r²SCAN run on Heusler MnCo2Si finished: unit cell dimension a = 5.584 Å, crystal density = 7.663 g/cc, average nearest-neighbor distance ⟨d_NN⟩ = 2.418 Å [experiment: a = 5.646 Å (powder X-ray diffraction)]